First-principles data

Sr₂LaAlO₅ (space group C2, #5) | hybrid DFT (HSE06) | formation energy from the elements -3.11 eV atom⁻¹
Bi₃Sb (space group R-3m, #166) | r2SCAN+D4 | bulk modulus K 32 GPa
GeNb₂Mo₂S₈(001) surface (space group Cmce, #64), against: TiO2 | HSE06, as a correction to r2SCAN | ionization energy (HSE06) 4.99 eV | HSE06 electron affinity 3.87 eV
Ni2Pt7 (space group P-31m) | DFT (r2SCAN) | magnetic moment per atom 0.00 μ_B/atom
CdCrO₄ (space group Pmn2₁, #31) | r2SCAN+U | magnetic moment per atom 0.00 μ_B/atom
H-type La2Si2O7 (space group P-1) | hybrid DFT (HSE06) | formation energy from the elements -3.35 eV atom⁻¹
NaSrSb (space group P-62m, #189) | r2SCAN+rVV10 | modulus of elasticity in shear 25 GPa | Young modulus 59 GPa
Ac₃SiO₂N₃ (space group P-1, #2), no spin | r2SCAN+rVV10 | formation energy from the elements -2.33 eV atom⁻¹
ZnAl₂SiN₄ (space group I-42m, #121) | DFT (r2SCAN) | cell volume per atom 10.3 Å³/atom
RbBiSe₂ (space group R-3m, #166) | r2SCAN+rVV10 | formation energy from the elements -0.91 eV atom⁻¹
CdSc₂Se₄(111) surface (space group Fd-3m, #227) | DFT (r2SCAN) | surface energy σ 0.68 J m⁻²
wurtzite MnSe | r2SCAN+rVV10 | conduction-band density of states effective mass 3.16 m0 | density of states effective mass of holes mdh 3.69 m0 | closest approach in energy of the next band to the lowest conduction band in the vicinity of the CBM 0.00 eV | minimum directional electron effective mass 2.06 m0 | m*e along the heaviest axis 2.12 m0 | energy separation between the CBM and the opposite-spin conduction band edge 0.00 eV
MgSb₂O₆ (space group P-31m, #162) | hybrid DFT (HSE06) | calculated band gap Eg 4.23 eV; vs measured: MgSb2O6 (P42/mnm): optical gap = 4.05 eV (the middle of three measurements from 3.86 to 4.3 eV, at an unstated temperature)
Ca₇Zn₈NiO₁₆ (space group Pmn2₁, #31), no spin | r2SCANh | density ρ 4.96 g/cm3
AgCu₂O₄(100) surface (space group P2₁, #4) | DFT (r2SCAN) | surface energy σ 0.97 J m⁻²
Y2Au2In (space group P4/mbm) | DFT (r2SCAN) | formation energy from the elements -0.91 eV atom⁻¹
Ag₂HfI₂Cl₄ (space group P-1, #2) | G0W0 with spin-orbit coupling | calculated band gap Eg 3.89 eV
Zr₄SiC₃(10-10) surface (space group P6₃/mmc, #194) | DFT (r2SCAN) | work function 3.28 eV
Au₄Hg₂Cd₃ (space group I4/mmm, #139) | DFT (r2SCAN) | magnetic moment per atom 0.00 μ_B/atom
Fe₃Pd₄ (space group C2/m, #12) | DFT (r2SCAN) | modulus of elasticity in shear 50 GPa | Young modulus 137 GPa
ZnAlAsS (space group Pca21) | DFT (r2SCAN) | bulk modulus K 74 GPa
MgZn3Se4 (space group P-43m) | the study of doping limits (r2SCAN+rVV10, against HSE06's band edges) | p-type doping limit above the VBM -0.17 eV | E_CBM − E_pin for n-type doping -0.05 eV | larger of the n-type and p-type doping limits -0.05 eV
trigonal YOF | DFT (r2SCAN) | r2SCAN high-frequency relative permittivity 3.24
K₂SiO₃ (space group Cmcm, #63), no spin | DFT (r2SCAN) | density ρ 2.59 g/cm3 | cohesive energy Ec 4.99 eV atom⁻¹; vs measured: K2SiO3 (phase not stated): density = 2.27 g/cm³